DFT results

According to r²SCAN+rVV10, RbLi2YBr6 (space group R3) has an E_above_hull of 44 meV per atom, a cohesive energy of the solid of 3.66 eV per atom and a density of 3.78 g/cm3.

According to HSE06, tetragonal KBa4F10 (space group I4/m) has a calculated E_g of 0.00 eV.

According to r2SCAN, tetragonal Sr2Ir4Sn3Ge (space group P-4m2) has a heat of formation of -0.52 eV per atom.

According to r2SCAN, monoclinic Cs2Bi(CO3)2 (space group C2/m) has an electron effective mass along the b axis of 22 m_0.

At the r2SCAN level, tetragonal Ac2CuO4 (space group I4/mmm) shows a size of the spin moment per copper atom with spin-orbit interaction included of 0.46 Bohr magnetons.

At the r2SCAN level, monoclinic Mn6BP (space group C2) shows a Mn 3d contribution to N(E_F) in states per eV per Mn atom of 0.61, a B 2p contribution to N(E_F) in states per eV per B atom of 0.18 and a P 3p contribution to N(E_F) in states per eV per P atom of 0.084.

According to r2SCAN, orthorhombic Ta3V3Ir2 (space group Pmm2) has a calculated band gap including spin-orbit coupling of 0.00 eV.

At the HSE06 level, triclinic Ba2Cr4GeSe10 (space group P-1) shows a calculated E_g of 1.34 eV. In the lab, it shows a band gap of 0.64 eV (triclinic).

At the r2SCAN level, monoclinic ZrCo2B2 (space group P21/m) shows a ρλ along the worst axis of 29.1 ×10⁻¹⁶ Ω m².

According to r2SCAN, Sr2AgAu (space group Amm2) has a n(Ag 4d) per atom summed over filled states of 9.9, an occupied Ag 4d band center relative to the Fermi level of -5.14 eV, a n(Au 5d) per atom summed over filled states of 9.9 and an occupied Au 5d band center relative to the Fermi level of -4.62 eV.

At the r2SCAN level, cubic BaCa2 (space group Fd-3m) shows a Ba 5d contribution to N(E_F) in states per eV per Ba atom of 0.98 and a Ca 3d contribution to N(E_F) in states per eV per Ca atom of 0.55.

According to r2SCAN, monoclinic Ca3PdSn3 (space group C2/m) has a density of states at the Fermi level of 0.29 per eV per atom.

According to r2SCAN, monoclinic Ni7Pt5 (space group P2) has a magnetization of 0.56 T and a Fermi-level spin polarization of -63 %.

According to r2SCAN, orthorhombic La3EuO4Cl4 (space group Pmm2) has a mean Bader charge on lanthanum atoms of 2.13 e, a mean Bader charge on europium atoms of 2.07 e, a mean Bader charge on oxygen atoms of -1.33 e and a mean Bader charge on chlorine atoms of -0.79 e.

According to r2SCAN, monoclinic La3Pt4Cu2 (space group C2/m) has a volume per atom of 21.9 Å3/atom.

At the r2SCAN level, rhombohedral LiBa3PtO6 (space group R-3c) shows a size of the spin moment per platinum atom with spin-orbit interaction included of 0.18 Bohr magnetons and a total spin moment (SOC included) of 0.55 μB per formula unit.

According to r2SCAN, triclinic K3NS2O6·H2O (space group P-1) has a second-order elastic constant C45 of 1.5 GPa, a second-order elastic constant C46 of -0.5 GPa and a second-order elastic constant C56 of -0.5 GPa.

At the r2SCAN level, hexagonal CsLiMoO4 (space group P63) shows a calculated direct band gap of 4.99 eV. Experiment gives CsLiMoO4 (F-43m) an optical gap of 4.2 eV (single crystal, optical absorption edge).

At the r2SCAN level, Ag2Ga2Bi (space group I4/mmm) shows an Ag 4d contribution to N(E_F) in states per eV per Ag atom of 0.072, a Ga 4s contribution to N(E_F) in states per eV per Ga atom of 0.12, a Ga 4p contribution to N(E_F) in states per eV per Ga atom of 0.33, a Bi 6s contribution to N(E_F) in states per eV per Bi atom of 0.033 and a Bi 6p contribution to N(E_F) in states per eV per Bi atom of 0.64.

At the r2SCAN level, tetragonal Tm2Ni2Sn (space group P4/mbm) shows a D(E_F) with spin-orbit interaction of 0.54 per eV per atom.

At the r²SCAN+U level, triclinic Mo2(PO4)3 (space group P1) shows a second-order elastic constant C45 of -9.6 GPa, a second-order elastic constant C46 of 8.4 GPa and a second-order elastic constant C56 of -7.1 GPa.

At the r²SCAN+rVV10 level, In3SeBr7 (space group P3m1) shows a valence-band hole effective mass within the ab plane of 17 m_0 and a c-axis hole mass m_h,c of 1.9 m_0.

According to r²SCAN+rVV10, monoclinic Rb3HBrCl (space group P21/m) has a n(Rb 4p) per atom summed over filled states of 6.0, an occupied Rb 4p band center relative to the valence band maximum of -10.51 eV, a n(H 1s) per atom summed over filled states of 1.6, an occupied H 1s band center relative to the valence band maximum of -0.14 eV, a n(Br 4p) per atom summed over filled states of 5.8 and an occupied Br 4p band center relative to the valence band maximum of -2.33 eV.

According to r2SCAN, hexagonal Y3CrGa3Ge2 (space group P-62m) has an average volume of yttrium atoms by Bader partitioning of 16.1 Å³, an average volume of chromium atoms by Bader partitioning of 16.2 Å³, an average volume of gallium atoms by Bader partitioning of 20.8 Å³ and an average volume of germanium atoms by Bader partitioning of 26.3 Å³.